Crystal & Space group & Case & experimental value & Functional & Result \\
\hline
VRh & P4/mmm & +1% uniaxial strain along [100] & unstrained VRh (P4/mmm): volume 13.58 Å³/atom (diffraction) & r²SCAN+SOC & volume 13.5 Å³/atom \\
AgCuF$_{3}$ & Pm$\bar{3}$m, no. 221 & - & - & RPA@r²SCAN & formation energy -1.34 eV/atom \\